DFT results

Task: estimate the DFT-PBE result for orthorhombic SnMn2V in Ama2, #40 (remark: doubtful).
Answer: mean atomic volume 14.6 Å³/atom

Task: estimate the DFT-PBE result for daubréelite (Cr2FeS4) (biaxially strained by -0.5% in the (001) plane) (remark: not the ground state).
Answer: mean atomic volume 17.7 Å³/atom
Measurements on unstrained Cr2FeS4 (Fd-3m) find a volume of 17.83 Å³/atom (diffraction).

Task: estimate the DFT-PBE result for BaSrHf2O6 in Pmm2 (+1.2% uniaxial strain along [001]).
Answer: mean atomic volume 14.7 Å³/atom

Task: estimate the rev-vdW-DF2 result for trigonal Ge2Ga2S5 in P-3m1, #164.
Answer: mean atomic volume 19.3 Å³/atom

Task: estimate the SevenNet-0 (machine-learned potential) result for monoclinic ordered In0.75Ga0.25N in Cm, #8 (ordering with Cm symmetry, 46% of pairs unlike).
Answer: mean atomic volume 14.9 Å³/atom

Q: What does SevenNet-0 (machine-learned potential) give for β-Ge3N4 (biaxially strained by -1.2% in the (0001) plane)?
A: The mean atomic volume is 12.5 Å³/atom.

Task: estimate the DFT-PBE result for orthorhombic ordered SnCdSe1.5Te0.5 in Pmmm, #47 (biaxially strained by +1.5% in the (001) plane).
Answer: mean atomic volume 27.4 Å³/atom

Task: estimate the PET-OMat-S (machine-learned potential) result for tetragonal Sn2Ag3Ni3 in P-4m2, #115.
Answer: mean atomic volume 15.9 Å³/atom

Task: estimate the PET-OMat-S (machine-learned potential) result for In2GaAs3 in P3m1 (P3m1 order with 33% unlike pairs).
Answer: mean atomic volume 27.8 Å³/atom

Task: estimate the DFT (LDA) result for antifluorite Mg2Sn in Fm-3m (at 1 GPa).
Answer: mean atomic volume 24.1 Å³/atom
In the lab, Mg2Sn (Fm-3m) at ambient pressure shows a volume of 25.80 Å³/atom (diffraction).

Task: estimate the PET-MAD-S 1.6 (machine-learned potential) result for MgZn2S2Se in P3m1 (at 1 GPa).
Answer: mean atomic volume 21.3 Å³/atom

Q: What does DFT-PBEsol give for monoclinic NbVO4 in Cm, #8?
A: The mean atomic volume is 12.5 Å³/atom.

Task: estimate the PBE+D3(BJ) result for 1T-TiSe2 in P-3m1, #164.
Answer: mean atomic volume 20.5 Å³/atom
As measured, TiSe2 (P-3m1) has a volume of 21.80 Å³/atom (diffraction).

Task: estimate the DFT-PBEsol result for Mn2BiAs in P-6m2.
Answer: mean atomic volume 18.1 Å³/atom

Task: estimate the DFT-PBEsol result for orthorhombic Ti2PbSrO6 in Pmm2, #25 (biaxially strained by -1.5% in the (010) plane).
Answer: mean atomic volume 11.9 Å³/atom

Q: What does PET-OMAD-S (machine-learned potential) give for rhombohedral ordered Cd0.5Zn0.5Se in R3m, #160?
A: The mean atomic volume is 25.2 Å³/atom.